DFT results

[DFT-r2SCAN] Li₆SbAs in P4/mmm, 1 + 1 superlattice: calculated density = 3.135 g/cm³, avg. NN distance r_NN = 2.714 Å, a = 4.464 Å, c = 6.335 Å, average distance from Sb to its 8 nearest neighbors = 2.785 Å, average distance from As to its 8 nearest neighbors = 2.691 Å
[r2SCAN+rVV10] SnTe in Cmc21: calculated density = 6.332 g/cm³, avg. NN distance r_NN = 2.928 Å, a = 4.475 Å, unit-cell parameter b = 12.36 Å, c = 4.671 Å, average distance from the Sn site to its 4 nearest neighbors = 3.109 Å; vs measured: SnTe (cubic, Fm-3m): density 6.445 g/cm³ (298 K)
[DFT-r2SCAN] BeCu₂GeSe₄ in I-4: calculated density = 5.376 g/cm³, avg. NN distance r_NN = 2.304 Å, a = 5.504 Å, c = 10.70 Å, average distance from Se to its 4 nearest neighbors = 2.363 Å
[DFT-r2SCAN] Ag₂ZnZrTe₄ in I-4: calculated density = 5.677 g/cm³, avg. NN distance r_NN = 2.706 Å, a = 6.402 Å, c = 12.60 Å, average distance from the Zr site to its 4 nearest neighbors = 2.767 Å
[DFT-r2SCAN] BaSr₂Al₃Sn₃H₃ in R3: calculated density = 4.498 g/cm³, avg. NN distance r_NN = 2.198 Å, a = 7.845 Å, c = 15.64 Å, first-shell ⟨d⟩ at the Al site = 1.720 Å
[DFT-r2SCAN] VF₃ in Pm-3m: calculated density = 3.152 g/cm³, avg. NN distance r_NN = 1.923 Å, a = 3.846 Å, average distance from the V site to its 6 nearest neighbors = 1.923 Å; vs measured: VF3 (R-3c): density 3.363 g/cm³ (292 K)
[DFT-r2SCAN] Mn₃PtN antiperovskite (remark: not the ground state): calculated density = 9.876 g/cm³, avg. NN distance r_NN = 2.153 Å, a = 3.976 Å, average distance from the Mn site to its 2 nearest neighbors = 1.988 Å; vs measured: a = 3.969 Å (295 K)
[DFT-r2SCAN] BiScS₃ in P2₁/m: calculated density = 4.506 g/cm³, avg. NN distance r_NN = 2.604 Å, a = 6.463 Å, unit-cell parameter b = 3.829 Å, c = 10.49 Å, conventional-cell β = 96.54 deg
[DFT-r2SCAN] BaSrInGaAl₂ in Imm2: calculated density = 4.524 g/cm³, avg. NN distance r_NN = 2.973 Å, a = 6.483 Å, unit-cell parameter b = 6.520 Å, c = 16.10 Å, average distance from Ga to its 4 nearest neighbors = 2.733 Å
[DFT-r2SCAN] InAlGa₂PSb₃ in Cm: calculated density = 5.009 g/cm³, avg. NN distance r_NN = 2.542 Å, a = 8.607 Å, unit-cell parameter b = 8.572 Å, c = 6.089 Å, conventional-cell β = 90.25 deg
[DFT-PBEsol] TaRhIrAl in Pmmm: calculated density = 14.15 g/cm³, avg. NN distance r_NN = 2.694 Å, a = 3.573 Å, unit-cell parameter b = 4.032 Å, c = 4.099 Å, average distance from the Rh site to its 12 nearest neighbors = 2.762 Å
[DFT-r2SCAN] Na₅F₄Br in I4/m: calculated density = 2.945 g/cm³, avg. NN distance r_NN = 2.261 Å, a = 7.721 Å, c = 5.123 Å, average distance from Na to its 6 nearest neighbors = 2.492 Å
[DFT-r2SCAN] BaSrMg₄In₂Ga₂ in Amm2: calculated density = 4.260 g/cm³, avg. NN distance r_NN = 2.924 Å, a = 6.676 Å, unit-cell parameter b = 6.654 Å, c = 12.13 Å, average distance from Ba to its 16 nearest neighbors = 3.723 Å
[DFT-r2SCAN] Al4PAs3 in C2/m: calculated density = 4.279 g/cm³, avg. NN distance r_NN = 2.565 Å, a = 12.28 Å, unit-cell parameter b = 3.666 Å, c = 6.364 Å, conventional-cell β = 99.94 deg
[DFT-r2SCAN] MgTi₂B₆ in P6/mmm: calculated density = 3.887 g/cm³, avg. NN distance r_NN = 1.954 Å, a = 5.274 Å, c = 3.279 Å, average distance from the Ti site to its 12 nearest neighbors = 2.399 Å
[DFT-r2SCAN] MgInF6 in Fm-3m: calculated density = 3.211 g/cm³, avg. NN distance r_NN = 1.975 Å, a = 8.060 Å, average distance from the Mg site to its 6 nearest neighbors = 1.961 Å
[DFT-PBEsol] BaO in P6₃/mmc, started as wurtzite: calculated density = 5.280 g/cm³, avg. NN distance r_NN = 2.592 Å, a = 4.490 Å, c = 5.523 Å, shortest Ba–X distance (X any atom) = 2.592 Å; vs measured: BaO (cubic, Fm-3m): density 5.992 g/cm³ (single crystal, 298 K)
[DFT-HSE06] Sr2ScTaO6 in P4/mmm: calculated density = 6.200 g/cm³, avg. NN distance r_NN = 2.155 Å, a = 5.739 Å, c = 4.042 Å, average distance from the Sr site to its 12 nearest neighbors = 2.867 Å
[DFT-r2SCAN] CsZnSbCl₆ in P312: calculated density = 2.915 g/cm³, avg. NN distance r_NN = 2.611 Å, a = 6.688 Å, c = 7.834 Å, average distance from the Zn site to its 6 nearest neighbors = 2.477 Å
[r2SCAN+rVV10] Ge₃TeSe₈ in R-3m: calculated density = 5.610 g/cm³, avg. NN distance r_NN = 2.598 Å, a = 7.351 Å, c = 18.54 Å, average distance from the Ge site to its 6 nearest neighbors = 2.586 Å
[DFT-r2SCAN] Mo3As2P in P-62c: calculated density = 8.328 g/cm³, avg. NN distance r_NN = 2.510 Å, a = 5.741 Å, c = 6.549 Å, average distance from P to its 6 nearest neighbors = 2.501 Å, average distance from As to its 6 nearest neighbors = 2.528 Å
[DFT-PBEsol] MoFe₃ in I4/mmm (remark: doubtful): calculated density = 9.642 g/cm³, avg. NN distance r_NN = 2.506 Å, a = 3.544 Å, c = 7.227 Å, average distance from the Fe site to its 12 nearest neighbors = 2.522 Å
[DFT-r2SCAN] HfTiB4 in P6/mmm, 2 + 2 superlattice: calculated density = 8.110 g/cm³, avg. NN distance r_NN = 2.002 Å, a = 3.083 Å, c = 13.41 Å, average distance from Ti to its 12 nearest neighbors = 2.390 Å, average distance from Hf to its 12 nearest neighbors = 2.502 Å
[r2SCAN+D3(BJ)] Po3SeS5 in P1: calculated density = 5.822 g/cm³, avg. NN distance r_NN = 2.352 Å, a = 6.422 Å, unit-cell parameter b = 6.730 Å, c = 6.929 Å, average nearest-neighbor distance for selenium atoms = 2.269 Å